crystal  symmetry  system  theory  volume [Å³/atom]  measured
GdTl9Te6  I4/m  -  PBE+U  34  -
L11 CuPt  -  -  PET-OMat-S (machine-learned potential)  14  -
double perovskite cesium silver indium bromide  Fm-3m  -  GGA-PBE  36  -
HfZrTi2Se8  C222  -  r²SCAN  25  -
awaruite (Ni3Fe)  -  -1% biaxial strain parallel to (001)  EAM (force field)  11  unstrained Ni3Fe (Pm-3m): volume = 11.14 Å³/atom (diffraction)
LiBiTeO6  Imma  +1% biaxial strain parallel to (001)  r²SCAN  16  -
Cu2Co3Ni3  P-4m2  -  GGA-PBEsol  11  -
HfSnS3Se  P3m1  -  LDA  22  -
W2SeTe3  P3m1  -  rVV10  25  -
Al4PSb2As  Pmm2  -  r²SCAN  25  -
Pb3SnTi2O9  P4/mmm  -  PBE+U  13  -
Mg2Pb  Fm-3m  -3% uniaxial strain along [001]  EAM (force field)  31  unstrained Mg2Pb (Fm-3m): volume = 26.38 Å³/atom (293 K, diffraction)